First-principles data

CaLaCuGa in F-43m, cubic; GGA-PBEsol; volume: 23.5 Å³ per atom
V4AuCuC2 in P-6m2, hexagonal, neutral vanadium monovacancy (site 2 of 2), 32-atom host supercell; r²SCAN; density of states within about 0.4 eV of the Fermi level: 0.704 states/eV per atom
Ag2HgSnS3Te in Cm, monoclinic, (010) face, 4.1 Å thick film; HISS; ionization potential: 6.69 eV
TiVSn in I4/mmm; SCAN+rVV10 (remark: doubtful: it includes the strain energy of another functional's geometry); energy of formation: -0.29 eV per atom
Sr6NiPt in P312; r²SCAN; elastic Debye temperature: 165.1 K
Sc13Cu11B2O26 in P1, triclinic, two solute atoms far from each other; GGA-PBEsol (remark: doubtful: the cells may differ in a second way, such as a distortion that only some of them made, so their differences needn't come from the stated change); interaction energy of the pair (negative for attraction): -3.324 eV
Y3AsS2 in Immm, orthorhombic, (100) face, 5.9 Å thick film; HSEsol (remark: doubtful: it includes the strain energy of another functional's geometry); surface energy: 1.31 J/m²
MoFe3Ir12 in P4/mmm, tetragonal; GGA-PBEsol (remark: not the ground state); elastic constant C13: 169.0 GPa; elastic constant C33: 466.9 GPa; elastic constant C44: 231.0 GPa; largest spin moment on one atom: 2.673 μB; Poisson's ratio (Hill average): 0.207
SrLaAsS in R3m, rhombohedral; GGA-PBEsol; hole mass (harmonic mean over directions): 0.516 m_e; shear modulus (Hill average): 36.29 GPa; Young's modulus (Hill average): 90.14 GPa; elastic constant C11: 107.7 GPa; elastic constant C12: 32.15 GPa
SrMn2C2 in I4/mmm; r²SCAN; energy of formation: -0.12 eV per atom
MgScPtAu in F-43m, cubic; r2SCAN+SOC; energy of formation: -0.95 eV per atom
trirutile NiTa2O6; LDA+U; largest spin moment on one atom: 1.700 μB [expt.: ordered moment 1.6 μB (for Ni, 1.5 K, neutron powder diffraction)]